Calculated properties

Experimentally, unstrained NiSi2 (Fm-3m) has a volume of 13.17 Å³/atom (diffraction). When NiSi₂ [Fm3̄m, cubic] (+1.2% isotropic strain within the (111) plane) is calculated with r2SCAN, the average volume per atom is 13 Å³/atom. When Ti2ZnAl [P4/mmm] is calculated with SevenNet-0 (machine-learned potential), the average volume per atom is 16 Å³/atom. When Ni₄Sr₃BaSi₄ [I4mm, tetragonal] (at a pressure of 3 GPa) is calculated with r2SCAN, the average volume per atom is 21 Å³/atom. When Zr₄Ge₂CN [P3̄m1, trigonal] is calculated with r2SCAN+SOC, the average volume per atom is 16 Å³/atom. When Rh₃Ir [I4/mmm, tetragonal] is calculated with optPBE-vdW, the average volume per atom is 14 Å³/atom. When Cd₂RbCsP₂ [P4mm, tetragonal] (+1.6% isotropic strain within the (001) plane) is calculated with rev-vdW-DF2, the average volume per atom is 30 Å³/atom. We ran HSE06 on In₂Ga₂TeS₃Se₂ [P1, triclinic] and found that its average volume per atom is 28 Å³/atom. When AlGa₂As₃ [F222, orthorhombic] is calculated with PET-MAD-S 1.6 (machine-learned potential), the average volume per atom is 19 Å³/atom. When BiIn₂Ni₄Ti₄Sb [I4̄, tetragonal] is calculated with SOGGA11, the average volume per atom is 19 Å³/atom. When Ni₄AgNb [F4̄3m, cubic] is calculated with HSEsol, the average volume per atom is 12 Å³/atom. We ran r2SCAN on TaZr₄ [P1̄, triclinic] and found that its average volume per atom is 22 Å³/atom. We ran PBEsol on CaSrO₂ [P4/mmm, tetragonal] (at a pressure of 8 GPa) and found that its average volume per atom is 14 Å³/atom.